Benchmark for C6H14Cl2MnN2O4 (P21)

Volume. In the lab it is 10.40 Å³/atom (293 K, diffraction). Calculations give 9.89 Å³/atom with r2SCAN+rVV10.